Simulation summary

Ru3Pt2ZnO12 (#35) | r²SCAN | bulk modulus 240 GPa
(010) ε-SnCu3 surface (#63) | RPBE (remark: on (010), next to Cu and Sn) | barrier to splitting gaseous O2 in RPBE 0.05 eV | energy of O2's fragments side by side in RPBE -2.29 eV
GdIn6GaSe20 (P1) | HSE | calculated band gap 1.89 eV
Hg3Bi4Sb2 (P-1) | r²SCAN+rVV10 | density 10.11 g/cm³ | energy above competing phases 56 meV/atom | cohesive energy 1.95 eV/atom | states at Fermi level 0.29 per eV per atom
Tl2CdZnF6 (P2/c) | a hybrid's calculation of manganese's light (HSE06 ΔSCF on r²SCAN+U's structure, scaled to measurement) | energy of Mn²⁺'s emission 2.1 eV
IrSn2 (Im-3m) | r²SCAN | energy of formation -0.10 eV per atom
LaGeSe (P4/nmm), (110) surface | r²SCAN | surface energy 0.32 J/m²
Ba8Hf6O21 (#5) | r²SCAN | volume 15.2 Å³ per atom